Calculated properties

[r2SCAN meta-GGA] NiPt2Sn4 (space group R-3m, rhombohedral): electron occupation of the 5p subshell per tin atom = 2.5, tin 5p band centre (filled states only, Fermi level at zero) = -3.81 eV
[r2SCAN meta-GGA] K2TiSi3O9·H2O (space group P212121): calculated electronic band gap = 4.03 eV
[r2SCAN+rVV10] BaAgCrTe3 (space group P21/m, monoclinic): electron effective mass m* = 0.88 m0
[r2SCAN meta-GGA] La2MgAg3Al4 (space group P-4m2, tetragonal): λ at the reflectance dip = 520 nm, reflectance at the local minimum of the reflection spectrum = 50 %
[HSE06 hybrid DFT] K2Zn3SnP4 (space group Cm, monoclinic): calculated Eg^dir = 0.88 eV, calculated electronic band gap Eg with SOC included = 0.88 eV, calculated direct gap Eg,dir with spin-orbit coupling included = 0.88 eV
[r2SCAN+rVV10] C8H8INO (space group P21/c, monoclinic): calculated direct gap Eg,dir with spin-orbit coupling included = 3.55 eV
[r2SCAN+U] AgCu(SeO4)2 (space group P-1, triclinic): zz component of the Se electric-field-gradient tensor in its principal axis system = 0.83 ×10²¹ V/m², asymmetry parameter of the electric field gradient at Se = 0.81
[r2SCAN meta-GGA] Zr2Pt3Si4 (space group Cmce, orthorhombic): distance between the nearest platinum and silicon atoms = 2.40 Å, distance between the nearest zirconium and silicon atoms = 2.88 Å
[r2SCAN meta-GGA] Y8MgC4 (space group C2/m): E_form = -0.34 eV/atom
[r2SCAN meta-GGA] LaSc5In4 (space group P4/mmm, tetragonal): d ln M/d ln V = -0.36, bulk modulus = 58.8 GPa
[r2SCAN meta-GGA] Zr2BiP (space group P63/mmc, hexagonal): ⟨V_Bader⟩(Zr) = 15.1 Å^3, ⟨V_Bader⟩(Bi) = 33.4 Å^3, ⟨V_Bader⟩(P) = 24.4 Å^3
[r2SCAN meta-GGA] Sr2Cu3ZnAl4 (space group P-4m2, tetragonal): electron occupation of the 3d subshell per copper atom = 9.7, copper 3d band centre (filled states only, Fermi level at zero) = -3.28 eV, electron occupation of the 3d subshell per zinc atom = 9.9, zinc 3d band centre (filled states only, Fermi level at zero) = -7.51 eV, electron occupation of the 3p subshell per aluminum atom = 2.7, aluminum 3p band centre (filled states only, Fermi level at zero) = -2.30 eV
[r2SCAN meta-GGA] La3CoC4 (space group C2/m, monoclinic): electron occupation of the 2p subshell per carbon atom = 3.1, carbon 2p band centre (filled states only, Fermi level at zero) = -4.77 eV
[r2SCAN+rVV10] TlPbInBr6 (space group P-31c): magnitude of e²qQ/h at the In site = 8.10 MHz, highest pure quadrupole resonance frequency of indium = 1.35 MHz, zz component of the Br electric-field-gradient tensor in its principal axis system = 21.4 ×10²¹ V/m², asymmetry parameter of the electric field gradient at Br = 0.92, magnitude of e²qQ/h at the Br site = 160 MHz, highest pure quadrupole resonance frequency of bromine = 90.4 MHz
[r2SCAN meta-GGA] Fr2TlF5 (space group P4/mmm): energy separation between the two highest valence bands = 0.33 eV
[r2SCAN meta-GGA] YZr2Zn (space group P4mm, tetragonal): mean Bader charge on yttrium atoms = 1.16 e, mean Bader charge on zirconium atoms = 0.17 e, mean Bader charge on zinc atoms = -1.34 e
[r2SCAN+rVV10] C18H14N8 (space group P21/c, monoclinic): E_form = 0.05 eV/atom
[r2SCAN meta-GGA] Sc2CoCu (space group P4/mmm, tetragonal): Re(ε) at 633 nm = -0.03, imaginary dielectric function ε2(633 nm) = 13
[r2SCAN+rVV10] C17H16O5 (space group P-1, triclinic): electron occupation of the 2p subshell per carbon atom = 2.7, occupied C 2p band centre relative to the VBM = -5.45 eV, electron occupation of the 1s subshell per hydrogen atom = 0.7, occupied H 1s band centre relative to the VBM = -5.81 eV, electron occupation of the 2p subshell per oxygen atom = 4.3, occupied O 2p band centre relative to the VBM = -4.43 eV
[r2SCAN+rVV10] Gd4GeI6 (space group C2/c, monoclinic): volume = 35.7 A^3/atom [experiment: volume 35.63 Å³/atom (293 K, diffraction)]
[r2SCAN meta-GGA] Al2GeS (space group I-42d, tetragonal): DOS effective mass md* of the conduction band = 0.57 m0, effective density of states at the conduction band edge at 300 K = 1.1e+19 cm^-3, splitting between the lowest and second-lowest conduction bands = 0.00 eV, hole effective mass = 0.69 m0, hole DOS mass mdh = 2.1 m0, effective density of states in the valence band at 300 K = 7.6e+19 cm^-3
[r2SCAN meta-GGA] TiGeSe (space group P4/nmm, tetragonal): volume = 17.1 A^3/atom
[r2SCAN meta-GGA] Eu3Ga2P4 (space group C2/c, monoclinic): electron occupation of the 3p subshell per phosphorus atom = 3.8, phosphorus 3p band centre (filled states only, Fermi level at zero) = -3.28 eV
[r2SCAN meta-GGA] PdPt2Au9 (space group P4/mmm, tetragonal): bulk modulus B = 171 GPa